Relaxed structures from a DFT study of Co on Hf's site in HfZrO4 (Cmmm)

They can include metastable forms and reference structures, such as a clean host or a free molecule. Learned potentials proposed many of the starting structures, and made any amorphous part.

A periodic cell (CoHf11O48Zr12, charge +1, net moment 4 μB), relaxed in DD-RSH-CAM with forces of up to 0.10 eV/Å left:
72
Lattice="6.855 -6.8707 0 -6.855 -6.8707 0 0 0 -9.7154" pbc="T T T"
Co 0.001 -13.732 -9.704
O -1.324 -10.297 -9.685
O 1.325 -10.296 -9.685
O 0.001 -12.406 -8.176
O 0.001 -1.257 -8.201
Zr 0.001 -10.125 -8.092
O -3.426 -8.982 -8.094
O 3.427 -8.981 -8.094
O 0.001 -8.137 -8.076
Zr -3.467 -6.874 -8.118
Zr 3.469 -6.874 -8.118
O 0.001 -5.506 -8.114
O -3.424 -4.763 -8.097
O 3.426 -4.763 -8.097
Zr 0.001 -3.38 -8.13
O -1.322 -10.317 -6.5
O 1.324 -10.317 -6.5
O -4.79 -6.865 -6.492
O -2.102 -6.853 -6.473
O 2.104 -6.853 -6.472
O 4.791 -6.865 -6.492
Hf 0.001 -6.772 -6.468
Hf -3.419 -3.444 -6.481
O -1.312 -3.388 -6.482
O 1.314 -3.389 -6.481
Hf 3.42 -3.444 -6.481
Hf 0.001 -0.167 -6.442
O 0.001 -12.425 -4.91
Zr 0.001 -10.304 -4.872
O -3.421 -8.98 -4.862
O 3.423 -8.98 -4.862
O 0.001 -8.207 -4.895
Zr -3.405 -6.872 -4.858
Zr 3.407 -6.872 -4.858
O -3.422 -4.764 -4.855
O 3.423 -4.764 -4.855
O 0 -5.538 -4.822
Zr 0.001 -3.442 -4.845
O 0.001 -1.32 -4.806
Hf 0.001 -13.579 -3.268
O -1.312 -10.356 -3.235
O 1.314 -10.356 -3.235
Hf -3.419 -10.301 -3.236
Hf 3.421 -10.301 -3.235
Hf 0.001 -6.972 -3.247
O -4.789 -6.879 -3.223
O -2.102 -6.891 -3.243
O 2.104 -6.891 -3.243
O 4.791 -6.879 -3.223
O -1.323 -3.43 -3.218
O 1.325 -3.43 -3.218
Zr 0.001 -10.365 -1.587
O -3.425 -8.982 -1.619
O 3.426 -8.982 -1.619
O 0.001 -8.238 -1.601
Zr -3.468 -6.871 -1.597
Zr 3.469 -6.87 -1.597
O 0.001 -5.606 -1.641
O -3.426 -4.763 -1.622
O 3.428 -4.763 -1.622
Zr 0.001 -3.614 -1.625
O 0.001 -1.345 -1.559
O 0.001 -12.485 -1.512
O -4.794 -6.871 0
O -2.103 -6.872 0
Hf 0.001 -6.87 -0.002
O 2.104 -6.872 0
O 4.795 -6.871 0.001
Hf -3.426 -3.437 0
O -1.323 -3.448 -0.03
O 1.325 -3.447 -0.031
Hf 3.428 -3.437 0

A periodic cell (CoHf11O48Zr12, net moment 3 μB), relaxed in DD-RSH-CAM with forces of up to 0.14 eV/Å left:
72
Lattice="6.855 -6.8707 0 -6.855 -6.8707 0 0 0 -9.7154" pbc="T T T"
O -4.858 -6.879 -9.701
O 4.86 -6.879 -9.701
O -1.327 -3.449 -9.693
O 1.328 -3.45 -9.694
O 0.001 -1.329 -8.153
O 0.001 -12.424 -8.113
Zr 0.001 -10.364 -8.107
O -3.44 -8.978 -8.097
O 3.442 -8.978 -8.096
O 0.001 -8.222 -8.095
Zr -3.475 -6.868 -8.115
Zr 3.477 -6.868 -8.115
O 0.001 -5.599 -8.102
O -3.434 -4.763 -8.096
O 3.435 -4.763 -8.096
Zr 0.001 -3.608 -8.104
Hf -3.422 -10.302 -6.48
O -1.328 -10.315 -6.471
O 1.329 -10.314 -6.471
Hf 3.424 -10.303 -6.479
O -4.781 -6.889 -6.482
O -2.108 -6.883 -6.491
Hf 0.001 -6.921 -6.469
O 2.109 -6.882 -6.491
O 4.783 -6.889 -6.482
O -1.322 -3.428 -6.501
O 1.324 -3.427 -6.501
Hf 0.001 -13.599 -6.424
O -3.425 -8.982 -4.858
O 3.426 -8.982 -4.858
Zr -3.404 -6.875 -4.856
Zr 3.405 -6.875 -4.856
O 0.001 -5.537 -4.879
O -3.419 -4.766 -4.866
O 3.421 -4.766 -4.866
Zr 0.001 -3.391 -4.864
O 0.001 -1.304 -4.866
O 0.001 -12.386 -4.828
Zr 0.001 -10.271 -4.845
O 0.001 -8.188 -4.84
O -4.762 -6.871 -3.253
O 4.763 -6.871 -3.253
O -1.333 -10.306 -3.238
O 1.335 -10.306 -3.238
O -2.112 -6.861 -3.225
O 2.114 -6.861 -3.225
Hf 0.001 -6.811 -3.223
Hf -3.423 -3.444 -3.238
O -1.323 -3.427 -3.239
O 1.324 -3.427 -3.238
Hf 3.424 -3.444 -3.238
Hf 0.001 -0.022 -3.18
O 0.001 -12.406 -1.608
Zr 0.001 -10.341 -1.617
O -3.452 -8.983 -1.621
O 3.455 -8.983 -1.621
O 0.001 -8.196 -1.641
Zr -3.488 -6.874 -1.608
Zr 3.49 -6.875 -1.608
O 0 -5.543 -1.592
O -3.442 -4.765 -1.614
O 3.444 -4.765 -1.614
Zr 0 -3.377 -1.603
O 0.001 -1.311 -1.593
Co 0.001 -13.661 -0.079
Hf -3.422 -10.303 0
O -1.331 -10.288 -0.003
O 1.332 -10.288 -0.003
Hf 3.423 -10.303 0
O -2.13 -6.888 -0.004
Hf 0.001 -6.945 -0.023
O 2.132 -6.888 -0.004

A periodic cell (CoHf11O48Zr12, net moment 5 μB), relaxed in DD-RSH-CAM:
72
Lattice="6.855 -6.8707 0 -6.855 -6.8707 0 0 0 -9.7154" pbc="T T T"
O 0.001 -12.462 -8.204
O 0.001 -1.281 -8.205
Zr 0.001 -10.327 -8.112
O -3.436 -8.981 -8.096
O 3.438 -8.981 -8.096
O 0.001 -8.205 -8.099
Zr -3.476 -6.872 -8.106
Zr 3.477 -6.872 -8.106
O 0.001 -5.539 -8.099
O -3.436 -4.763 -8.096
O 3.438 -4.763 -8.096
Zr 0.001 -3.418 -8.112
O -1.324 -10.337 -6.485
O 1.326 -10.337 -6.485
O -4.768 -6.872 -6.474
O -2.108 -6.872 -6.489
Hf 0.001 -6.872 -6.484
O 2.109 -6.872 -6.489
O 4.769 -6.872 -6.474
Hf -3.427 -3.437 -6.479
O -1.324 -3.407 -6.485
O 1.326 -3.407 -6.485
Hf 3.428 -3.437 -6.479
Hf 0.001 -0.001 -6.513
O 0.001 -12.425 -4.858
Zr 0.001 -10.322 -4.858
O -3.412 -8.981 -4.858
O 3.413 -8.981 -4.858
O 0.001 -8.203 -4.858
Zr -3.409 -6.872 -4.858
Zr 3.41 -6.872 -4.858
O 0.001 -5.541 -4.858
O -3.412 -4.763 -4.858
O 3.413 -4.763 -4.858
Zr 0.001 -3.422 -4.858
O 0.001 -1.319 -4.858
O -1.324 -10.337 -3.231
O 1.326 -10.337 -3.231
O -4.768 -6.872 -3.242
O -2.108 -6.872 -3.227
Hf 0.001 -6.872 -3.232
O 2.11 -6.872 -3.227
O 4.769 -6.872 -3.242
Hf -3.427 -3.437 -3.237
O -1.324 -3.408 -3.231
O 1.326 -3.407 -3.231
Hf 3.428 -3.437 -3.237
Hf 0.001 -0.001 -3.203
Zr 0.001 -10.327 -1.604
O -3.436 -8.981 -1.62
O 3.438 -8.981 -1.62
O 0.001 -8.205 -1.617
Zr -3.476 -6.872 -1.61
Zr 3.477 -6.872 -1.609
O 0.001 -5.539 -1.617
O -3.436 -4.763 -1.62
O 3.438 -4.763 -1.62
Zr 0.001 -3.418 -1.604
O 0.001 -12.462 -1.512
O 0.001 -1.282 -1.512
O -1.33 -10.288 0
O 1.332 -10.288 0
O -4.843 -6.872 0
O -2.127 -6.872 0
Hf 0.001 -6.872 0
O 2.129 -6.872 0
O 4.844 -6.872 0
O -1.331 -3.456 0
O 1.332 -3.456 0
Hf -3.427 -3.437 0
Hf 3.428 -3.437 0
Co 0.001 -0.001 -0.001

A periodic cell (CoHf11O48Zr12, net moment 5 μB), relaxed in DD-RSH-CAM with forces of up to 0.13 eV/Å left:
72
Lattice="6.855 -6.8707 0 -6.855 -6.8707 0 0 0 -9.7154" pbc="T T T"
Co 0.001 -13.669 -9.674
O -1.331 -10.293 -9.711
O 1.332 -10.293 -9.711
O -2.107 -6.885 -9.711
Hf 0.001 -6.946 -9.685
O 2.108 -6.885 -9.711
O 0.001 -1.277 -8.198
O 0.001 -12.405 -8.112
Zr 0.001 -10.35 -8.094
O -3.442 -8.983 -8.095
O 3.443 -8.983 -8.095
O 0.001 -8.203 -8.068
Zr -3.482 -6.872 -8.116
Zr 3.483 -6.872 -8.116
O 0.001 -5.53 -8.12
O -3.428 -4.759 -8.095
O 3.43 -4.759 -8.095
Zr 0.001 -3.379 -8.119
Hf 0.001 -0.012 -6.558
O -1.332 -10.31 -6.473
O 1.333 -10.31 -6.473
O -4.762 -6.879 -6.47
O -2.104 -6.859 -6.479
O 2.106 -6.859 -6.479
O 4.764 -6.879 -6.47
Hf 0.001 -6.821 -6.491
Hf -3.427 -3.436 -6.478
O -1.319 -3.404 -6.486
O 1.321 -3.404 -6.486
Hf 3.429 -3.436 -6.478
O 0.001 -12.396 -4.89
Zr 0.001 -10.279 -4.868
O -3.424 -8.982 -4.854
O 3.425 -8.982 -4.854
O 0.001 -8.194 -4.875
Zr -3.403 -6.875 -4.86
Zr 3.405 -6.875 -4.861
O -3.415 -4.764 -4.854
O 3.417 -4.764 -4.854
Zr 0.001 -3.397 -4.857
O 0.001 -1.299 -4.85
O 0 -5.528 -4.841
Hf 0.001 -13.613 -3.305
Hf 0.001 -6.922 -3.252
Hf -3.421 -10.305 -3.235
O -1.322 -10.341 -3.235
O 1.323 -10.342 -3.235
Hf 3.423 -10.305 -3.235
O -4.782 -6.882 -3.225
O -2.099 -6.881 -3.237
O 2.101 -6.881 -3.237
O 4.784 -6.882 -3.225
O -1.322 -3.418 -3.218
O 1.324 -3.419 -3.219
Zr 0.001 -10.358 -1.597
O -3.43 -8.98 -1.622
O 3.431 -8.98 -1.622
O 0.001 -8.232 -1.623
Zr -3.46 -6.867 -1.594
Zr 3.462 -6.867 -1.594
O 0.001 -5.602 -1.612
O -3.42 -4.759 -1.621
O 3.421 -4.759 -1.621
Zr 0.001 -3.614 -1.618
O 0 -12.468 -1.539
O 0.001 -1.321 -1.523
Hf -3.42 -10.303 0.001
Hf 3.422 -10.303 0.001
O -4.783 -6.871 -0.013
O 4.784 -6.871 -0.013
O -1.325 -3.447 -0.024
O 1.327 -3.446 -0.024

A periodic cell (CoHf11O48Zr12, charge +3, net moment 8 μB), relaxed in HSE06:
72
Lattice="6.855 -6.8707 0 -6.855 -6.8707 0 0 0 -9.7154" pbc="T T T"
O -1.33 -3.448 -9.691
O 1.332 -3.449 -9.691
O -0.001 -12.496 -8.245
O 0.001 -1.33 -8.187
Zr 0.001 -10.335 -8.127
O -3.446 -8.956 -8.112
O 3.447 -8.956 -8.112
O 0.002 -8.226 -8.105
O 0.001 -5.608 -8.07
O -3.448 -4.788 -8.112
O 3.45 -4.787 -8.111
Zr 0.001 -3.599 -8.089
Zr -3.31 -6.872 -8.028
Zr 3.312 -6.872 -8.029
Hf 0.001 -13.6 -6.459
O -1.322 -10.359 -6.49
O 1.323 -10.36 -6.49
Hf -3.421 -10.306 -6.474
Hf 3.422 -10.306 -6.474
O -4.783 -6.876 -6.519
O 4.784 -6.877 -6.519
O -1.332 -3.424 -6.498
O 1.333 -3.422 -6.498
Hf 0.001 -6.964 -6.445
O -2.094 -6.889 -6.435
O 2.097 -6.889 -6.435
O -3.428 -8.976 -4.857
O 3.43 -8.976 -4.858
Zr -3.512 -6.872 -4.858
Zr 3.514 -6.872 -4.858
O 0.002 -5.532 -4.896
O -3.428 -4.769 -4.859
O 3.43 -4.768 -4.859
Zr 0.001 -3.436 -4.868
O 0.001 -1.307 -4.907
O 0.001 -12.437 -4.808
Zr 0.001 -10.308 -4.848
O 0 -8.212 -4.82
O -2.094 -6.855 -3.282
O 2.096 -6.855 -3.281
Hf 0.001 -6.78 -3.271
Hf 0.002 -0.145 -3.256
O -1.332 -10.322 -3.218
O 1.333 -10.321 -3.218
O -4.781 -6.868 -3.198
O 4.785 -6.868 -3.198
Hf -3.421 -3.438 -3.242
O -1.322 -3.385 -3.226
O 1.323 -3.384 -3.226
Hf 3.422 -3.438 -3.242
Zr -3.31 -6.872 -1.687
Zr 3.312 -6.873 -1.688
Zr 0.001 -10.145 -1.627
O -3.448 -8.957 -1.604
O 3.45 -8.957 -1.604
O 0.001 -8.136 -1.646
O 0 -5.518 -1.611
O -3.446 -4.788 -1.604
O 3.447 -4.788 -1.604
Zr 0 -3.407 -1.589
O -0.001 -12.414 -1.529
O 0.002 -1.249 -1.471
O -1.33 -10.295 -0.025
O 1.332 -10.297 -0.025
O -4.854 -6.872 0
O -2.098 -6.872 0
Hf 0.001 -6.871 -0.001
O 2.101 -6.872 -0.001
O 4.856 -6.872 -0.001
Co 6.853 -6.871 0
Hf -3.427 -3.437 0
Hf 3.428 -3.437 0

A periodic cell (CoHf11O48Zr12, charge +2, net moment 7 μB), relaxed in HSE06 with forces of up to 0.15 eV/Å left:
72
Lattice="6.855 -6.8707 0 -6.855 -6.8707 0 0 0 -9.7154" pbc="T T T"
O -2.106 -6.857 -9.711
O 2.107 -6.858 -9.712
Hf 0.001 -6.799 -9.69
O -1.336 -3.463 -9.713
O 1.337 -3.462 -9.713
Hf -3.421 -3.441 -9.713
Hf 3.423 -3.441 -9.712
Co 0.006 -0.081 -9.695
O 0.001 -12.476 -8.236
Zr 0.001 -10.345 -8.124
O -3.449 -8.959 -8.11
O 3.45 -8.959 -8.11
O 0.001 -8.206 -8.115
O 0 -5.552 -8.063
O -3.458 -4.785 -8.11
O 3.459 -4.786 -8.11
Zr 0.001 -3.408 -8.091
O 0 -1.335 -8.131
Zr -3.323 -6.871 -8.018
Zr 3.325 -6.872 -8.02
Hf 0 -13.732 -6.577
O -1.327 -10.34 -6.493
O 1.329 -10.339 -6.493
O -4.761 -6.858 -6.5
Hf 0.001 -6.93 -6.468
O 4.761 -6.858 -6.5
Hf -3.428 -3.436 -6.47
O -1.341 -3.44 -6.476
O 1.342 -3.44 -6.476
Hf 3.429 -3.436 -6.471
O -2.096 -6.882 -6.434
O 2.097 -6.882 -6.435
O 0.001 -12.451 -4.85
Zr 0.001 -10.351 -4.86
O -3.426 -8.974 -4.853
O 3.428 -8.974 -4.854
Zr -3.515 -6.868 -4.858
Zr 3.515 -6.867 -4.858
O 0.001 -5.547 -4.874
O 3.434 -4.764 -4.85
Zr 0.001 -3.461 -4.867
O 0.001 -1.337 -4.898
O 0 -8.218 -4.838
O -3.433 -4.764 -4.85
O -2.096 -6.864 -3.273
O 2.097 -6.864 -3.273
Hf 0.001 -6.83 -3.271
Hf 0 -0.112 -3.3
O -1.33 -10.321 -3.217
O 1.332 -10.319 -3.217
O -4.778 -6.863 -3.198
O 4.78 -6.862 -3.198
Hf -3.424 -3.433 -3.24
O -1.331 -3.4 -3.228
O 1.333 -3.4 -3.228
Hf 3.426 -3.433 -3.24
Zr -3.312 -6.872 -1.682
Zr 3.315 -6.871 -1.682
Zr 0.001 -10.143 -1.618
O -3.446 -8.957 -1.601
O 3.449 -8.956 -1.6
O 0 -8.137 -1.619
O 0.001 -5.519 -1.63
O -3.457 -4.788 -1.605
O 3.458 -4.788 -1.604
Zr 0.001 -3.409 -1.6
O 0.002 -12.418 -1.533
O 0.001 -1.26 -1.509
O -1.334 -10.295 -0.022
O 1.336 -10.295 -0.022
O -4.856 -6.897 -0.002
O 4.857 -6.895 -0.001

A periodic cell (CoHf11O48Zr12, charge +1, net moment 6 μB), relaxed in HSE06:
72
Lattice="6.855 -6.8707 0 -6.855 -6.8707 0 0 0 -9.7154" pbc="T T T"
Co 0.001 -13.738 -9.711
O -1.328 -10.305 -9.689
O 1.329 -10.304 -9.69
O 0.001 -12.419 -8.184
O 0.001 -1.27 -8.204
Zr 0.001 -10.149 -8.09
O -3.425 -8.981 -8.093
O 3.426 -8.981 -8.093
O 0.001 -8.148 -8.076
Zr -3.462 -6.875 -8.119
Zr 3.464 -6.874 -8.118
O 0.001 -5.507 -8.114
O -3.417 -4.765 -8.097
O 3.418 -4.765 -8.097
Zr 0.001 -3.387 -8.124
O -1.328 -10.33 -6.498
O 1.33 -10.331 -6.498
O -4.791 -6.86 -6.493
O -2.096 -6.854 -6.474
O 2.098 -6.854 -6.474
O 4.792 -6.86 -6.492
Hf 0.001 -6.776 -6.468
Hf -3.419 -3.444 -6.48
O -1.318 -3.386 -6.481
O 1.32 -3.387 -6.481
Hf 3.421 -3.444 -6.48
Hf 0.001 -0.152 -6.45
O 0.001 -12.424 -4.908
Zr 0.001 -10.306 -4.871
O -3.42 -8.977 -4.862
O 3.421 -8.977 -4.862
O 0.002 -8.211 -4.894
Zr -3.402 -6.872 -4.858
Zr 3.404 -6.873 -4.858
O -3.42 -4.767 -4.854
O 3.422 -4.767 -4.854
O 0 -5.534 -4.822
Zr 0.001 -3.438 -4.846
O 0.001 -1.32 -4.809
Hf 0.001 -13.592 -3.264
O -1.318 -10.357 -3.235
O 1.32 -10.358 -3.235
Hf -3.42 -10.3 -3.236
Hf 3.421 -10.3 -3.236
Hf 0.001 -6.969 -3.248
O -4.791 -6.884 -3.223
O -2.096 -6.89 -3.242
O 2.098 -6.89 -3.242
O 4.793 -6.884 -3.223
O -1.328 -3.414 -3.219
O 1.33 -3.415 -3.219
Zr 0.001 -10.358 -1.592
O -3.417 -8.979 -1.619
O 3.419 -8.979 -1.619
O 0 -8.238 -1.603
Zr -3.463 -6.87 -1.597
Zr 3.464 -6.869 -1.597
O 0.001 -5.597 -1.641
O -3.425 -4.764 -1.623
O 3.426 -4.763 -1.623
Zr 0.001 -3.594 -1.626
O 0.001 -12.474 -1.511
O 0.001 -1.327 -1.54
O -4.79 -6.872 0
O -2.096 -6.872 0
Hf 0.001 -6.872 -0.001
O 2.097 -6.872 0
O 4.791 -6.872 0
Hf -3.427 -3.437 0
O -1.327 -3.44 -0.027
O 1.329 -3.439 -0.027
Hf 3.428 -3.437 0

A periodic cell (CoHf11O48Zr12, net moment 5 μB), relaxed in HSE06 with forces of up to 0.15 eV/Å left:
72
Lattice="6.855 -6.8707 0 -6.855 -6.8707 0 0 0 -9.7154" pbc="T T T"
Co 0.001 -13.659 -9.654
O -1.336 -10.285 -9.713
O 1.337 -10.285 -9.713
O -2.127 -6.886 -9.713
Hf 0.001 -6.939 -9.691
O 2.128 -6.886 -9.713
O 0.001 -12.401 -8.097
Zr 0.001 -10.341 -8.099
O -3.451 -8.981 -8.094
O 3.452 -8.98 -8.094
O 0.001 -8.197 -8.072
Zr -3.488 -6.877 -8.105
Zr 3.49 -6.876 -8.106
O 0.001 -5.538 -8.127
O -3.446 -4.77 -8.104
O 3.448 -4.77 -8.104
Zr 0.001 -3.376 -8.113
O 0.001 -1.32 -8.113
O -1.338 -10.303 -6.475
O 1.34 -10.303 -6.475
O -4.766 -6.871 -6.465
O -2.106 -6.863 -6.494
O 2.107 -6.863 -6.494
O 4.768 -6.871 -6.465
Hf 0.001 -6.806 -6.494
Hf -3.421 -3.447 -6.478
O -1.328 -3.432 -6.478
O 1.329 -3.432 -6.477
Hf 3.423 -3.447 -6.478
Hf 0.001 -0.029 -6.539
O 0.001 -12.384 -4.883
Zr 0.001 -10.274 -4.867
O -3.424 -8.981 -4.86
O 3.426 -8.981 -4.86
O 0.001 -8.187 -4.879
Zr -3.403 -6.876 -4.862
Zr 3.404 -6.876 -4.863
O -3.419 -4.77 -4.851
O 3.421 -4.77 -4.851
Zr 0.001 -3.393 -4.854
O 0 -5.531 -4.835
O 0.001 -1.308 -4.845
Hf 0.001 -13.613 -3.287
Hf -3.424 -10.302 -3.237
O -1.335 -10.314 -3.245
O 1.336 -10.314 -3.245
Hf 3.426 -10.303 -3.237
O -4.782 -6.889 -3.238
O -2.102 -6.881 -3.226
Hf 0.001 -6.919 -3.247
O 2.103 -6.881 -3.226
O 4.784 -6.889 -3.238
O -1.327 -3.423 -3.215
O 1.329 -3.425 -3.215
O 0 -12.418 -1.601
Zr 0.001 -10.362 -1.61
O -3.436 -8.978 -1.62
O 3.437 -8.978 -1.62
O 0.001 -8.222 -1.621
Zr -3.476 -6.873 -1.609
Zr 3.477 -6.873 -1.608
O 0.001 -5.591 -1.612
O -3.435 -4.768 -1.62
O 3.437 -4.768 -1.62
Zr 0.001 -3.588 -1.609
O 0.001 -1.323 -1.552
Hf -3.423 -10.303 -0.002
Hf 3.424 -10.302 -0.001
O -4.866 -6.884 -0.017
O 4.868 -6.884 -0.017
O -1.334 -3.448 -0.02
O 1.336 -3.447 -0.02

A periodic cell (CoHf11O48Zr12, charge +3, net moment 2 μB), relaxed in DD-RSH-CAM with forces of up to 0.32 eV/Å left:
72
Lattice="6.855 -6.8707 0 -6.855 -6.8707 0 0 0 -9.7154" pbc="T T T"
O -1.316 -10.316 -9.704
O 4.725 -6.859 -9.712
O -2.174 -6.846 -9.712
O -5.436 -6.276 -9.05
O 0.448 -12.614 -8.381
O -0.097 -1.347 -8.167
Zr 0.018 -10.1 -8.121
O 3.408 -8.967 -8.104
O -3.451 -8.927 -8.127
O -0.017 -8.142 -8.12
Zr 3.377 -6.858 -8.079
O -0.032 -5.554 -8.072
O -3.41 -4.769 -8.097
O 3.416 -4.754 -8.098
Zr -0.008 -3.435 -8.11
Zr -3.269 -6.845 -7.968
O -1.31 -10.365 -6.54
Hf -3.439 -10.293 -6.486
O 1.316 -10.329 -6.514
Hf 3.43 -10.287 -6.476
O -4.751 -6.908 -6.484
O 4.812 -6.834 -6.524
O -1.33 -3.433 -6.471
O 1.32 -3.41 -6.487
O -2.08 -6.863 -6.426
Hf 0.061 -6.872 -6.446
O 2.124 -6.871 -6.45
Hf 0.015 -0.191 -6.443
O 0.03 -12.508 -4.888
Zr -0.005 -10.392 -4.877
O -3.421 -8.961 -4.863
O 3.446 -8.963 -4.854
O 0.024 -8.237 -4.879
Zr -3.512 -6.861 -4.864
Zr 3.517 -6.855 -4.865
O 0.033 -5.579 -4.855
O -3.453 -4.767 -4.863
O 3.443 -4.755 -4.867
Zr -0.012 -3.526 -4.863
O 0.017 -1.377 -4.857
Hf -3.434 -10.297 -3.251
O -2.045 -6.873 -3.316
Hf 0.085 -6.924 -3.282
O 2.134 -6.876 -3.273
O 1.327 -3.431 -3.252
Hf 0.025 -0.1 -3.275
O -1.322 -10.335 -3.233
O 1.309 -10.332 -3.228
Hf 3.421 -10.3 -3.244
O -4.742 -6.855 -3.179
O 4.812 -6.852 -3.2
O -1.329 -3.441 -3.242
Zr -3.191 -6.866 -1.776
O -0.022 -5.559 -1.669
Zr -0.011 -10.174 -1.624
O 3.42 -8.973 -1.625
O -3.438 -8.93 -1.603
O -0.044 -8.159 -1.604
Zr 3.378 -6.859 -1.639
O -3.461 -4.804 -1.605
O 3.427 -4.754 -1.63
Zr 0.014 -3.46 -1.631
O 0.053 -1.341 -1.577
O -0.084 -12.473 -1.54
Co 6.462 -7.203 -0.095
O 1.319 -10.287 -0.019
O 2.07 -6.844 -0.007
Hf 0.006 -6.743 -0.014
O -1.33 -3.459 -0.026
O 1.325 -3.479 -0.004
Hf -3.417 -3.428 -0.006
Hf 3.422 -3.439 -0.003

A periodic cell (CoHf11O48Zr12, charge +3, net moment 6 μB), relaxed in DD-RSH-CAM with forces of up to 0.16 eV/Å left:
72
Lattice="6.855 -6.8707 0 -6.855 -6.8707 0 0 0 -9.7154" pbc="T T T"
O -1.314 -10.311 -9.696
O 4.72 -6.857 -9.714
O -2.169 -6.842 -9.712
O -5.516 -6.318 -9.088
O 0.393 -12.606 -8.424
O -0.098 -1.362 -8.15
Zr 0.027 -10.101 -8.116
O 3.407 -8.962 -8.104
O -3.452 -8.919 -8.128
O -0.012 -8.144 -8.119
Zr 3.386 -6.852 -8.085
O -0.035 -5.555 -8.072
O -3.404 -4.763 -8.089
O 3.415 -4.749 -8.095
Zr -0.003 -3.449 -8.104
Zr -3.256 -6.832 -7.968
O -1.305 -10.361 -6.538
Hf -3.434 -10.284 -6.487
O 1.321 -10.32 -6.505
Hf 3.433 -10.279 -6.472
O -4.755 -6.896 -6.505
O 2.128 -6.868 -6.452
O 4.814 -6.84 -6.521
O -1.327 -3.438 -6.466
O 1.322 -3.416 -6.481
O -2.074 -6.858 -6.426
Hf 0.068 -6.875 -6.443
Hf 0.011 -0.202 -6.434
O 0.037 -12.511 -4.891
Zr -0.002 -10.391 -4.875
O -3.424 -8.955 -4.861
O 0.026 -8.239 -4.878
Zr -3.52 -6.855 -4.872
Zr 3.514 -6.851 -4.863
O 0.037 -5.581 -4.855
O -3.451 -4.763 -4.861
O 3.445 -4.75 -4.869
Zr -0.011 -3.532 -4.858
O 0.016 -1.38 -4.858
O 3.447 -8.961 -4.848
Hf -3.431 -10.297 -3.25
O -2.047 -6.871 -3.323
Hf 0.088 -6.924 -3.281
O 2.135 -6.873 -3.269
O 1.33 -3.436 -3.251
Hf 0.025 -0.097 -3.268
O -1.321 -10.33 -3.233
O 1.31 -10.33 -3.225
Hf 3.422 -10.297 -3.24
O -4.736 -6.851 -3.181
O 4.812 -6.857 -3.202
O -1.328 -3.442 -3.237
Zr -3.188 -6.866 -1.779
O -0.019 -5.562 -1.668
O -0.121 -12.46 -1.577
Zr -0.013 -10.175 -1.621
O 3.425 -8.971 -1.621
O -3.437 -8.926 -1.604
O -0.045 -8.16 -1.604
Zr 3.389 -6.855 -1.635
O -3.466 -4.807 -1.599
O 3.43 -4.751 -1.628
Zr 0.021 -3.466 -1.629
O 0.07 -1.343 -1.585
Co 6.466 -7.246 -0.077
O 1.322 -10.293 -0.02
Hf 0.013 -6.751 -0.015
O 2.071 -6.843 -0.007
O -1.327 -3.45 -0.024
O 1.329 -3.479 -0.001
Hf -3.414 -3.426 -0.003
Hf 3.426 -3.433 0

A periodic cell (CoHf11O48Zr12, charge +2, net moment 1 μB), relaxed in DD-RSH-CAM with forces of up to 0.25 eV/Å left:
72
Lattice="6.855 -6.8707 0 -6.855 -6.8707 0 0 0 -9.7154" pbc="T T T"
O -1.333 -10.334 -9.682
O -2.184 -6.86 -9.708
O 4.718 -6.832 -9.712
O -5.373 -6.117 -8.988
O 0.481 -12.554 -8.29
O -0.1 -1.272 -8.257
Zr 0.006 -10.092 -8.119
O 3.406 -8.977 -8.107
O -3.454 -8.936 -8.132
O -0.03 -8.136 -8.106
Zr 3.425 -6.868 -8.114
O -0.03 -5.531 -8.097
O -3.396 -4.774 -8.094
O 3.4 -4.755 -8.096
Zr -0.026 -3.39 -8.137
Zr -3.275 -6.861 -7.966
O -1.322 -10.365 -6.538
O 1.314 -10.338 -6.523
Hf 3.422 -10.292 -6.482
O -4.753 -6.934 -6.479
O 2.123 -6.869 -6.473
O 4.807 -6.852 -6.515
O -1.331 -3.394 -6.482
O 1.308 -3.378 -6.503
Hf 3.407 -3.432 -6.491
O -2.076 -6.861 -6.432
Hf 0.072 -6.828 -6.45
Hf 0.006 -0.212 -6.413
O 0.032 -12.496 -4.905
Zr -0.01 -10.389 -4.88
O -3.418 -8.973 -4.866
O 3.415 -8.979 -4.858
O 0.033 -8.238 -4.897
Zr -3.515 -6.87 -4.871
Zr 3.484 -6.867 -4.867
O -3.445 -4.772 -4.871
O 3.416 -4.757 -4.876
Zr -0.012 -3.499 -4.858
O 0.036 -5.571 -4.842
O 0.022 -1.372 -4.817
Hf 0.099 -6.968 -3.263
O -2.042 -6.89 -3.321
O 2.136 -6.887 -3.258
Hf 3.416 -3.436 -3.253
O -1.33 -10.357 -3.249
O 1.298 -10.38 -3.227
Hf 3.409 -10.308 -3.246
Hf -6.834 -6.875 -3.162
O -4.714 -6.865 -3.191
O 4.785 -6.881 -3.244
O -1.343 -3.451 -3.248
O 1.324 -3.442 -3.248
Zr -3.186 -6.872 -1.779
O -0.035 -5.578 -1.667
Zr -0.029 -10.35 -1.603
O 3.427 -8.986 -1.63
O -3.444 -8.939 -1.605
O -0.053 -8.226 -1.606
Zr 3.453 -6.865 -1.629
O -3.456 -4.808 -1.609
O 3.423 -4.754 -1.636
Zr -0.004 -3.445 -1.635
O 0.038 -1.344 -1.581
O -0.091 -12.543 -1.502
Co 6.584 -7.007 -0.139
O 1.314 -10.271 -0.006
Hf 3.426 -10.303 -0.011
O 2.077 -6.861 -0.019
Hf 0.024 -6.787 -0.028
O -1.344 -3.468 -0.032
O 1.318 -3.473 -0.013
Hf 3.41 -3.451 -0.007
